Simulation summary

At the HSE06@PBE level, PdZnP₄ (palladium zinc phosphide) (Pc) (under uniaxial strain of -2% in the [001] direction) shows a calculated smallest direct gap of 1.378 eV.
According to PBEsol, intermetallic Mn₂Cu₃Ni₃ (P4mm) has a magnetic moment of 1.13 μB per atom.
At the PET-MAD-S 1.6 (machine-learned potential) level, Ti2TaNbSi8 (Cm) (-1% uniaxial strain along [001]) shows a volume of 14.2 Å³ per atom.
In the lab, As2Te3 (C2/m) shows a volume of 28.25 Å³/atom (diffraction). At the r2SCAN+rVV10 level, arsenic(III) telluride (As₂Te₃) (C2/m) shows a volume of 29.3 Å³ per atom.